Simulation summary

BaNiO3 (P63mc) / hybrid DFT (HSE06) / calculated band gap: 3.15 eV
SnCo5As2 (Immm, no. 71) / HSE12s / calculated band gap: 0.00 eV
Al3B3Sb4As2 (P3m1, no. 156) / TASK / calculated band gap: 0.00 eV
tetragonal CHN, at 2 gigapascals / r2SCAN+D4 / calculated band gap: 6.56 eV
Pb3CdSSe3 (Amm2, no. 38), Pm site ordering / hybrid DFT (HSE06) / calculated band gap: 0.78 eV
Ge3SiC2 (Imm2), at 5 GPa / hybrid DFT (HSE06) / calculated band gap: 0.00 eV
ZnHg3STe3 (R3m, no. 160), +5.4% [11-20]/[0001] shear strain / r2SCANh (remark: doubtful: the cell may not be fully relaxed) / calculated band gap: 0.58 eV
AlB2-type chromium diboride, (0001) in-plane biaxial strain of +1% / PBEsol+DMFT / calculated band gap: 0.00 eV [experiment: unstrained CrB2 (P6/mmm): band gap 0 eV (a metal, no gap)]
Zn7HgS7Se (P3m1, no. 156) / optB88-vdW / calculated band gap: 0.16 eV
Cs2PoI6 (Fm-3m, no. 225) / hybrid DFT (HSE06) / calculated band gap: 2.30 eV
CrSiO3 (Pmma, no. 51), in the unit cell of ZnSiO3 / vdW-DF-C09 / calculated band gap: 0.54 eV
YbHOSe (P21/m, no. 11) / DFT (r2SCAN) (remark: 4f levels left out) / calculated band gap: 2.61 eV
Nb3WCo2Si4 (C2) / DFT (PBEsol) / calculated band gap: 0.00 eV
Zn2K2Rb2SiGe (Cm, no. 8) / DFT (r2SCAN) / calculated band gap: 0.61 eV
Re2Sn3Te10 (P-3m1) / DFT (LDA) / calculated band gap: 0.00 eV
Ni2LaMgP2 (P-3m1, no. 164) / PBEsol+U / calculated band gap: 0.00 eV
Al6Ga2N6AsP (Cm, no. 8) / hybrid DFT (HSE06) / calculated band gap: 0.41 eV
CdZn5Sc2 (Amm2, no. 38) / WC / calculated band gap: 0.00 eV
Ta3SiC (Cmcm, no. 63) / hybrid DFT (HSE06) / calculated band gap: 0.00 eV
Zr2LaCd3 (P4/mmm, no. 123), in the unit cell of Mg3LaZr2 / DFT (r2SCAN) / calculated band gap: 0.00 eV
Ru3Ga2B2 (Cmmm), on the lattice of Ru3Al2B2 / hybrid DFT (HSE06) / calculated band gap: 0.00 eV
Ga2Ca2O5 (Ima2, no. 46), (001) in-plane biaxial strain of +2% / hybrid DFT (HSE06) / calculated band gap: 3.57 eV
Ti4Si3O (Cmmm, no. 65) / hybrid DFT (HSE06) / calculated band gap: 0.00 eV
Al2WTi2 (C2/m, no. 12), (001) in-plane biaxial strain of +1.2% / HSEsol / calculated band gap: 0.00 eV
Cr3V3Sb2 (R32, no. 155), at 20 gigapascals / DFT (r2SCAN) / calculated band gap: 0.00 eV
L12 Ni3Fe (Pm-3m), +4.5% biaxial strain in the (111) plane, other dimensions held / hybrid DFT (HSE06) / calculated band gap: 0.00 eV
ZnCa2SeO6 (R-3, no. 148) / DD-RSH-CAM / calculated band gap: 4.33 eV
NiAs-type titanium monosulfide / hybrid DFT (HSE06) / calculated band gap: 0.00 eV
Hf2Pt2S3Se5 (P3m1), at 4 GPa / rev-vdW-DF2 / calculated band gap: 0.00 eV
Sc4Pd3Zn (P4/mmm) / BEEF-vdW / calculated band gap: 0.00 eV
Zn3CdHgSeTe4 (Pm) / HSEsol / calculated band gap: 0.69 eV
tetragonal β-bismuth oxide / hybrid DFT (HSE06) / calculated band gap: 2.82 eV [experiment: band gap 2.58 eV (β, tetragonal)]